Calculated properties

HSE06 run on rhombohedral ordered LiCl0.6Br0.4 [R-3m], (11-20)-oriented surface, 3.6 Å film finished: valence band maximum below the vacuum level = 7.51 eV
HSE06@PBE run on ZnTe [F-43m], (110) surface, 15.0 Å film finished: valence band maximum below the vacuum level = 5.61 eV; vs experimental value: ionisation energy = 5.76 eV ((110) face)